First-principles data

formula & space group & case & theory & remark & result & measured \\
\hline
Nb5VIn2 & I4/mmm & - & PBEsol & - & mean density of states in a window of roughly ±0.4 eV centred on EF 0.663 states/eV per atom; modulus of rigidity (Hill average) 59.37 GPa; VRH Young's modulus 157.8 GPa; highest Γ-point phonon frequency of the simulation cell 249.4 cm⁻¹; mixing energy relative to Nb3In and V3In in the P4/mmm structure 33.88 meV/atom; VRH Poisson's ratio 0.329 & - \\
sodium arsenide & Pm-3m, #221 & - & PET-OMAD-S (machine-learned potential) & - & modulus of rigidity (Hill average) 5.17 GPa; VRH Young's modulus 13.45 GPa; C11 33.79 GPa; C12 0.04 GPa; C44 1.66 GPa; VRH Poisson's ratio 0.301 & - \\
gray selenium & - & (10-10)-plane biaxial strain: -2% & r2SCAN+D4 & - & energy relative to the unstrained structure 3.114 meV/atom; avg. in-plane stress (+ = tension) -0.877 GPa & - \\
yttrium hafnate pyrochlore & - & - & r2SCAN+D3(BJ) & - & volume 12.9 Å^3/atom & - \\
platinum & - & (111)-plane biaxial strain: +0.75% & r2SCAN+SOC & - & volume 15.4 Å^3/atom & unstrained Pt (Fm-3m): volume = 15.08 Å³/atom (diffraction) \\
ScTiPd4Al2 & P4/mmm & - & PBEsol & - & bulk elastic modulus 159 GPa & - \\
Sr2Au2AsPO8 & Amm2 & - & r2SCAN+D3(BJ) & - & relative permittivity εr (electronic contribution, averaged over directions) 3.681; long-wavelength refractive index n∞ averaged over polarisation directions 1.919 & - \\
fluorite-type SrCl2 & Fm-3m & - & HSE06@PBE & - & computed smallest valence-to-conduction band gap at the same k-point 6.847 eV & band gap = 7.5 eV \\
MgCdO2 & R-3m & +2% biaxial strain in the (0001) plane & mBEEF & - & volume 11.6 Å^3/atom & - \\
CsSbTe2 & R-3m, #166 & - & GW (G₀W₀@r2SCAN) & - & computed smallest valence-to-conduction band gap at the same k-point 1.772 eV & - \\
CuAgHgSnS4 & I-4 & +0.75% biaxial strain in the (001) plane & HSE06 & - & computed smallest valence-to-conduction band gap at the same k-point 0.851 eV; energy relative to the unstrained structure 0.437 meV/atom; avg. in-plane stress (+ = tension) 0.466 GPa & - \\
MgZn2O3 & P3m1, #156 & at 5 gigapascals & r2SCAN & - & dilatation ΔV/V -3.195 % & - \\
B2NP & R3m & - & HSE06 & - & computed electronic band gap 0.96 eV & - \\
ordered AlSb0.5As0.5 & P4/mmm, #123 & +2.4% strain applied along the [110] axis & r2SCAN+SOC & - & volume 21.3 Å^3/atom & - \\
MgRuGa & Cmcm, #63 & - & HSEsol & - & volume 15.3 Å^3/atom & - \\
Sc6SiGeC2 & Fm-3m, #225 & - & r2SCAN & - & ΔHf -0.86 eV/atom & - \\
HfZrN2O & I4mm & - & r2SCAN0 & - & computed electronic band gap 3.87 eV & - \\
ordered MoGe0.5Si1.5 & Amm2, #38 & - & SevenNet-l3i5 (machine-learned potential) & - & volume 14.1 Å^3/atom & - \\
ordered TaGe0.25Si1.75 & Pmm2, #25 & - & LDA & - & volume 14.4 Å^3/atom & - \\
LuYTa2O8 & P2, #3 & using the LaYTa2O8 cell parameters & r2SCAN & - & static dielectric constant 25.6 & - \\
YAlF6 & Fm-3m & - & PET-MAD-S 1.6 (machine-learned potential) & - & ΔHf -4.14 eV/atom & - \\
BaCaBiSbO6 & R3, #146 & - & PBEsol & doubtful & directionally averaged hole effective mass (harmonic mean) 1.447 m_0 & - \\
SrCdAsI & R-3m, #166 & - & LDA & doubtful: it includes the strain energy of another functional's geometry & ΔHf -1.14 eV/atom & - \\
ScRu2RhB2 & Cmmm & - & r2SCAN & - & computed electronic band gap 0.00 eV & - \\